Computed values

Calculations on AgBr6Cs2Cu (I4/mmm) with PBEsol yield an incompressibility of 17 GPa. Calculations on Mg2O5Te (C2/c) with PBEsol yield a cell volume per atom of 11.2 Å³ per atom. With r2SCAN, we obtain for CsNa2SbSe4 (I-42m) (+1.6% uniaxial strain along [100]) a cell volume per atom of 34.0 Å³ per atom. With MACE-MPA-0 (machine-learned potential), we obtain for Sr2Si3O8 (C2/m) a cell volume per atom of 11.7 Å³ per atom. With PBEsol, we obtain for CoCuTi (I4mm) (+0.8% biaxial strain in the (001) plane) a total magnetic moment per atom of 0.12 μ_B/atom. With PBEsol, we obtain for CoMn2Ni6 (C2/m) (on the lattice of CoPd2Ni6) a total magnetic moment per atom of 1.24 μ_B/atom. With r2SCAN, we obtain for HgPbSe2Te2Zn2 (P1) a formation energy per atom of -0.47 eV atom⁻¹. Calculations on GaPd3 (Pm-3m) with r2SCAN-L yield a DOS within ~0.2 eV of EF of 0.883 states/eV per atom and an average band velocity magnitude at EF of 3.252 10⁵ m/s. With PBEsol, we obtain for lead metastannate (Pm-3m) (on the lattice of PbTiO3) a me* of 0.31 m_e. Calculations on Al4CuNi2Pt (P4mm) with r2SCAN yield an incompressibility of 170 GPa. With r2SCAN+D3(BJ)-ATM, we obtain for C24H20Si (P-421c) (-0.5% biaxial strain in the (110) plane) a cell volume per atom of 9.6 Å³ per atom. In the lab, unstrained C24H20Si (P-421c) shows a volume of 10.29 Å³/atom (293 K, diffraction). Calculations on Mg2Co2Pb (P4/mbm) with PBEsol yield an elastic modulus C13 of 55.00 GPa, an elastic modulus C33 of 106.1 GPa, an elastic modulus C44 of 43.30 GPa, a largest on-site spin moment of 0.589 μB, a Hill-averaged Poisson ratio of 0.333 and a longitudinal wave velocity of the polycrystalline aggregate of 4.205 km/s. Calculations on Ge2Ni2SeTe (P21) with PET-OMat-S (machine-learned potential) yield an incompressibility of 94 GPa. With r2SCAN, we obtain for Ga5In2P5Sb2 (R3m) (at 1 GPa) a lattice parameter a of 4.066 angstrom, a c-axis lattice parameter of 69.88 angstrom, a density of 4.863 g/cm3, a nearest-neighbor distance averaged over all atoms of 2.425 angstrom, a smallest first-neighbour distance of indium of 2.515 angstrom and a first-shell In bond distance (max.) of 2.806 angstrom. With rev-vdW-DF2, we obtain for Pt3ZrTeSe7 (P3m1) (at 1.5 GPa) a DOS within ~0.4 eV of EF of 0.317 states/eV per atom. Calculations on GaO3Sb (R3m) with MACE-MPA-0 (machine-learned potential) (remark: without LO-TO splitting) yield a highest-frequency Γ mode without LO–TO splitting of 642 1/cm. With PBEsol, we obtain for CoSn4 (P4/nbm) (-0.5% biaxial strain in the (001) plane) a lattice parameter a of 6.131 angstrom, a c-axis lattice parameter of 5.707 angstrom, a density of 8.264 g/cm3, a nearest-neighbor distance averaged over all atoms of 2.661 angstrom, a smallest first-neighbour distance of cobalt of 2.661 angstrom and a first-shell Co bond distance (max.) of 2.661 angstrom. With r2SCAN+D3(BJ), we obtain for PtSe3TeV (Cm) (+1% biaxial strain in the (100) plane) a first-shell Te bond distance (max.) of 2.779 angstrom and a strain component in the direction normal to (100) of -1.486 %. Calculations on Be5Cd3S4Se4 (P3m1) (at 12 GPa) with LDA yield a theoretical direct band gap of 0.355 eV. Calculations on PbRhS (P21/c) with SCAN yield a formation energy per atom of -0.48 eV atom⁻¹. With r2SCAN, we obtain for Ni4Si6Y (I-42m) a DOS within ~0.4 eV of EF of 0.370 states/eV per atom. Calculations on CdCl3Li (Cmc21) with r2SCAN+D3(BJ) yield a density of 3.268 g/cm3, a nearest-neighbor distance averaged over all atoms of 2.406 angstrom, a lattice parameter a of 3.984 angstrom, a lattice parameter b of 18.32 angstrom, a c-axis lattice parameter of 6.286 angstrom and a mean bond length between the Cd site and its 4 nearest neighbours of 2.596 angstrom. Calculations on MoN2Ta (Pmm2) (Pmm2 order with 50% unlike pairs) with BEEF-vdW (remark: doubtful: it includes the strain energy of another functional's geometry) yield a total energy with respect to the Pmm2 configuration with 17% unlike-atom pairs of -11.33 meV per atom. With r2SCAN-L, we obtain for Ag3AlF8 (C222) (+1% uniaxial strain along [100]) a DOS within ~0.4 eV of EF of 0.516 states/eV per atom.